Simulation summary

Formula	Space group	System	Method	Result	measured
As1 Ga2 In2 Sb3	No. 115	-	HSE06	single-crystal elastic constant C33 80.45 GPa; single-crystal elastic constant C44 38.05 GPa; Voigt-Reuss-Hill Poisson ratio ν_VRH 0.255; Vickers hardness (empirical model) 4.546 GPa; longitudinal wave speed cL in a polycrystal 4.065 km/s; polycrystalline transverse sound velocity 2.331 km/s	-
Sn1 Zr2	No. 140	-	LDA	volume per atom 21.6 Å³ per atom	-
2H beta-gallium selenide	-	-	rev-vdW-DF2	volume per atom 25.0 Å³ per atom	volume 24.24 Å³/atom (diffraction)
tantalum pentoxide	No. 12	at a pressure of 3 GPa	PBEsol	theoretical bandgap 2.10 eV	Ta2O5 (phase not stated): band gap 4.0 eV (n-type)